Computed values

orthorhombic SiMoN₂H₄ [Amm2, No. 38]; DFT (LDA); V/N 9.9 A^3/atom
Heusler-type Mn₃Si; PET-OMat-S (machine-learned potential); V/N 11.1 A^3/atom [observed: volume = 11.67 Å³/atom (diffraction)]